Calculated properties

compound; symmetry; case; lab value; functional; remark; result
Ni2W; #191; -; -; r²SCAN; -; volume per atom 12.1 Å3/atom
CaPdAu6; I4/mmm; -; -; PET-MAD-S 1.6 (machine-learned potential); -; softest optical mode frequency at q = 0 (negative if unstable) 50.86 cm-1
delta-Al3Pd2; #164; (11-20)-plane biaxial strain: +2%, cell clamped out of plane; -; MVS; -; near-Fermi-level density of states (DOS, window half-width ≈ 0.2 eV) 0.226 states/eV per atom
ZnAgZr2; #123; -; -; PBEsol; -; "near-Fermi-level density of states (DOS, window half-width ≈ 0.2 eV) 0.962 states/eV per atom; mean carrier speed at the Fermi energy 3.529 10⁵ m/s"
Zn3Mg2Se3S2; #8; -; -; TASK; -; electron band mass 0.25 m_0
InGa5P5Sb; P3m1; -1.2% biaxial strain in the (0001) plane; -; PBEsol; -; softest optical mode frequency at q = 0 (negative if unstable) 34.01 cm-1
IrTaHf2O8; #35; -; -; PET-MAD-S 1.6 (machine-learned potential); -; "softest optical mode frequency at q = 0 (negative if unstable) 59.43 cm-1; orientation-averaged phonon thermal conductivity at 300 K 11.71 W m⁻¹ K⁻¹; directionally averaged lattice thermal conductivity at 300 K without isotope scattering 11.74 W m⁻¹ K⁻¹"
RuZr4; #87; -; -; PET-MAD-S 1.6 (machine-learned potential); without LO-TO splitting; maximum zone-center phonon frequency (no LO-TO splitting) 192 cm-1
AlIn5P4As2; #156; -; -; r²SCAN; without LO-TO splitting; maximum zone-center phonon frequency (no LO-TO splitting) 435 cm-1
MgSiO3; R32; at 2 GPa; MgSiO3 (Pbca) at ambient pressure: volume 10.40 Å³/atom (diffraction); r²SCAN; -; volume per atom 8.6 Å3/atom
tetragonal copper nitroprusside (CuFeC5N6O); -; -; -; r2SCAN+rVV10; -; calculated bandgap 1.81 eV
Mg3Ru; P63/mmc; -; -; PBEsol; -; "elastic stiffness coefficient c33 165.0 GPa; elastic stiffness coefficient c44 37.71 GPa; Voigt-Reuss-Hill Poisson ratio ν_VRH 0.308; isotropic aggregate V_P 5.381 km/s; speed of sound (shear waves, polycrystal) 2.833 km/s; elastic-constant Debye temperature T_D 365.1 K"